Computed values

Sb2SeTe2 [R3m] / PBE+D3(BJ) / calculated widest gap near the Fermi level 0.215 eV / calculated gap between filled and empty levels 0.215 eV [expt.: Sb2SeTe2 (alloy, R-3m): band gap 0.42 eV (98 K, FTIR)]
AsIn2N [R3m], (11-20) surface plane, 3.9 Å thick layer / DFT-PBEsol / electron affinity 3.93 eV
Mo3CrN4 [P-6m2], Cu substituting for Cr, 1 in 4 / DFT-PBE (remark: doubtful: it includes the strain energy of another functional's geometry) / substitution energy 2.44 eV
BiPtTe [P2_13], Br_Te defect, substitution level 1/8 / DFT-r2SCAN / lattice constant a 6.731 Å / mean distance from the doped site to its 4 nearest neighbours 2.891 Å / change in volume per atom 0.306 %
thiospinel CuRh2S4 / PET-OMat-S (machine-learned potential) / volume 17.1 Å³ per atom [expt.: volume 16.76 Å³/atom (diffraction)]
Al2KNaTe4 [I422] / PET-OMAD-S+D3(BJ) (machine-learned potential) / volume 27.4 Å³ per atom
BiSbSnTe4 [R3m], 2D form, 1L nanosheet / r2SCAN+rVV10 (remark: doubtful) / electron affinity 4.31 eV
Ca2GaSn [Amm2], (010) surface, 4.5 Å film / DFT (LDA) / density of states within about 0.2 eV of the Fermi level 0.616 states/eV per atom
Li2PdH4 [I4/mmm], (101) surface, 11.0 Å film / DFT-PBE / electron affinity 3.71 eV
AlF14GaNa4Ni2 [C2/m] / PET-OMat-S+D3(BJ) (machine-learned potential) (remark: not the ground state) / volume 12.3 Å³ per atom
HfS2Se2Ti [Pm], neutral V_S defect (next to 2 Hf and 1 Ti), simulation box of 24 atoms / r2SCAN+D3(BJ) / mean outward shift of the defect site's first shell of neighbours 0.344 Å / largest shift of a host atom 0.366 Å
rock-salt FLi, (110) surface plane, 4.3 Å thick layer / DFT-PBEsol / surface energy 0.89 J/m² [expt.: FLi (Fm-3m): surface energy 0.34 J/m² (experimental)]
GeSiO4 [P21/c], (001) surface, 4.7 Å film / MACE-MPA-0 (machine-learned potential) / surface energy 0.82 J/m²
Ni3S2Sn2 [R-3m] / DFT-PBE (remark: doubtful) / density of states within about 0.4 eV of the Fermi level 0.484 states/eV per atom
In2Pt3 [P6_3/mmc], (0001) surface plane, 20.6 Å thick layer / DFT-PBEsol / mean distance to the nearest neighbour 2.724 Å / distance between the film's outermost nuclei 18.51 Å / shortest distance between two atoms 2.683 Å
SSe2Zn3 [P3m1], P_S defect, substitution level 1/4 / DFT-PBEsol (remark: doubtful) / net spin moment of the cell 0.432 μB / largest spin moment on one atom 0.065 μB
AlO3Sc perovskite [Pnma], (001) surface plane, 9.8 Å thick layer / DFT-PBEsol / electron affinity 2.79 eV
In2S3 [R-3c] / PW91 (remark: doubtful: it includes the strain energy of another functional's geometry) / energy of formation -0.53 eV per atom [expt.: In2S3 (I41/amd): formation enthalpy -0.7375 eV/atom (298 K)]
MgS4Zn3 [P3m1], neutral V_Zn defect (site 1 of 3), simulation box of 32 atoms / DFT-r2SCAN (remark: doubtful: the moment doesn't fit the electron count, so bands are partly filled on this k-mesh) / calculated widest gap near the Fermi level 2.740 eV / calculated gap between filled and empty levels 0.000 eV [expt.: Zn0.75Mg0.25S (alloy, P63mc): band gap 3.95 eV (film, 300 K, optical transmission)]
MoSeTe [R3m], 2D form, 1L nanosheet / HSE06@PBE / calculated smallest direct gap 1.976 eV
AgCl2Cu [P3m1], (11-20) surface plane, 3.9 Å thick layer / DFT-PBE / electron affinity 3.73 eV
AlGa2In3N6 [Cm] / HSE06+D4 (remark: doubtful: it includes the strain energy of another functional's geometry) / energy of mixing from InGaN2 and InAlN2 in the R3m structure -0.830 meV/atom
GaInS3 [C2/m], (001) surface plane, 7.0 Å thick layer / HSE06@PBE (remark: doubtful: a label or description may not fit the structure that was computed) / electron affinity 3.87 eV
C4GaInMg2Sc2 [I-42m] / DFT-PBE / mean electron mass 0.22 electron masses
As2Ga5P3 [R3m], (11-20) surface plane, 5.9 Å thick layer / DFT-PBE / mean distance to the nearest neighbour 2.387 Å / distance between the film's outermost nuclei 4.568 Å / shortest distance between two atoms 2.344 Å
Au2GaLi4Pb [R3m] / RPBE+D3 / density of states within about 0.4 eV of the Fermi level 0.287 states/eV per atom
Al2B2BaO7 [R32] / DFT-PBEsol / calculated widest gap near the Fermi level 4.739 eV / calculated gap between filled and empty levels 4.739 eV [expt.: optical gap 6.19 eV]
AlBNP [P-6m2] / PBE+D3(BJ) / calculated band gap 0.15 eV
PbGa2O4 [Ama2], Br substituting for O (site 2 of 3), 12.5% Br / revPBE / calculated widest gap near the Fermi level 3.233 eV / calculated gap between filled and empty levels 0.000 eV
PdRuSi4 [R-3m] / DFT-PBE / lattice constant a 4.047 Å / lattice constant c 20.00 Å / density 5.617 g/cm³ / mean distance to the nearest neighbour 2.456 Å / shortest distance between two atoms 2.434 Å
CdSbS2Br [C2/m], neutral Sb vacancy, 30-atom cell / DFT-PBEsol / mean outward shift of the defect site's first shell of neighbours 0.064 Å / largest shift of a host atom 0.761 Å
AlRu2Ta [P4/mmm] / DFT-PBEsol (remark: without LO-TO splitting) / top optical phonon 365 cm⁻¹